First-principles data

Within HSE06, Sr2CeThP4 (P2/m) is found to have a calculated least direct gap of 1.03 eV, a calculated band gap with spin-orbit coupling of 0.97 eV and a calculated least direct gap with spin-orbit coupling of 0.99 eV.
Within HSE06, K2MnBr4 (P2_1/m) is found to have a calculated least direct gap of 4.88 eV.
Within HSE06, LiGdP2S6 (P-1) is found to have a calculated least direct gap of 3.26 eV.
EuH2 (P63/mmc) was studied in HSE06, where its calculated least direct gap equals 1.53 eV. When EuH2 (Pnma) is measured, the band gap is 1.85 eV (optical absorption).
Within HSE06, RbKF6 (C2/m) is found to have a calculated least direct gap of 2.77 eV.
NaCeCuTe3 (Cmcm) was studied in HSE06, where its calculated least direct gap equals 1.27 eV, its calculated band gap with spin-orbit coupling equals 0.93 eV and its calculated least direct gap with spin-orbit coupling equals 1.12 eV.
Within HSE06, tungsten bronze Ba3ZrNb4O15 (P4bm) is found to have a calculated least direct gap of 3.71 eV and a calculated band gap with spin-orbit coupling of 3.70 eV.
Within r²SCAN+rVV10, RbGdBeS3 (Cmcm) is found to have a calculated least direct gap of 3.04 eV.
Ra3Y2Cu2PtO10 (C2/m) was studied in r²SCAN+U, where its calculated least direct gap equals 1.74 eV and its calculated band gap with spin-orbit coupling equals 1.59 eV.
CuCoV2O7 (P1) was studied in r²SCAN+U, where its calculated least direct gap equals 0.92 eV.
Within HSE06, LiCoP3O9 (P212121) is found to have a calculated least direct gap of 4.90 eV.
C16H18 (C2/c) was studied in HSE06, where its calculated least direct gap equals 4.93 eV and its calculated band gap with spin-orbit coupling equals 4.78 eV.